First-principles data

| crystal | symmetry | case | functional | remark | result | expt. |
|---|---|---|---|---|---|---|
| Zn2HfSnO6 | R3 | - | BLYP | - | calculated max. energy gap near E_F 2.878 eV; calculated occupied-unoccupied gap 2.878 eV | - |
| Se3S | #144 | - | r²SCAN+D3(BJ) | - | calculated max. energy gap near E_F 1.187 eV; calculated occupied-unoccupied gap 1.187 eV | - |
| ordered In0.5Ga0.5AlO3 | #8 | - | HSE06@PBE | - | calculated max. energy gap near E_F 4.598 eV; calculated occupied-unoccupied gap 4.598 eV | - |
| BaSrTi2O6 | P4mm | Zr substituting for Ti (6-fold site), 1 in 6 | AM05 | - | calculated max. energy gap near E_F 1.797 eV; calculated occupied-unoccupied gap 1.797 eV | Ba0.5Sr0.5TiO3 (alloy, Pm-3m): optical gap 3.05 eV (film, spin-coated at 5500 rpm on Si, annealed at 850 C, Tauc plot from reflectance) |
| ordered Si0.5Ge0.4Sn0.1 | #44 | - | DFT-r2SCAN | - | calculated max. energy gap near E_F 0.248 eV; calculated occupied-unoccupied gap 0.248 eV | - |
| ordered CdTe0.25Se0.75 | #215 | neutral tellurium vacancy defect (Vac_Te), cell size N_atoms = 32 | LAK | - | calculated max. energy gap near E_F 1.846 eV; calculated occupied-unoccupied gap 1.846 eV | - |
| Mg2ZnO3 | Immm | - | DFT-HSE06 | - | calculated max. energy gap near E_F 4.446 eV; calculated occupied-unoccupied gap 4.446 eV | - |
| CaLi2SiO4 | #121 | - | DFT-HSE06 | - | calculated max. energy gap near E_F 7.247 eV; calculated occupied-unoccupied gap 7.247 eV | - |
| ordered HfGe0.5Si0.5O4 | #82 | - | PBE0@PBE | - | calculated max. energy gap near E_F 7.287 eV; calculated occupied-unoccupied gap 7.287 eV | - |
| ordered Sc0.2In0.6Al0.2N | #160 | - | BLYP | - | calculated max. energy gap near E_F 0.654 eV; calculated occupied-unoccupied gap 0.654 eV | - |
| ScLuSi2O7 | #5 | neutral silicon vacancy defect (Vac_Si), cell size N_atoms = 33 | PBE0 | doubtful | calculated max. energy gap near E_F 3.467 eV | - |
| AlFeLa2O6 | #148 | neutral aluminum vacancy defect (Vac_Al), cell size N_atoms = 40 | B3LYP | not the ground state; doubtful | calculated max. energy gap near E_F 2.717 eV | - |
| ordered W0.5Mo0.5SSe | #164 | substitutional niobium impurity at the tungsten site (Nb_W), site fraction 1/6 | r²SCAN+D3(BJ) | doubtful | calculated max. energy gap near E_F 0.614 eV | W0.5Mo0.5SSe (alloy, P63/mmc): optical gap 1.74 eV (nanostructure, UV-Vis absorbance) |
| SnSSe | #156 | - | LAK | - | calculated max. energy gap near E_F 1.105 eV; calculated occupied-unoccupied gap 1.105 eV | SnSSe (alloy, P-3m1): band gap 1.59 eV (nanostructure, diffuse reflectance) |
| ZnSe2O5 | #60 | - | DFT-PBEsol | - | calculated max. energy gap near E_F 3.058 eV; calculated occupied-unoccupied gap 3.058 eV | - |
| SnTiS3Se | #156 | neutral sulfur vacancy defect (Vac_S) (site 2 of 3), biaxial ε_∥ = +1.6% on (0001), 24 atoms/cell | DFT (LDA) | doubtful: the moment doesn't fit the electron count, so bands are partly filled on this k-mesh | calculated max. energy gap near E_F 0.291 eV; calculated occupied-unoccupied gap 0.000 eV | - |